Simulation summary

| Crystal | System | Theory | Volume per atom [Å³ per atom] | observed |
|---|---|---|---|---|
| α-Si₃Ta₅ | started as I4/mcm | MACE-MPA-0 (machine-learned potential) | 15.8 | volume = 15.76 Å³/atom (diffraction) |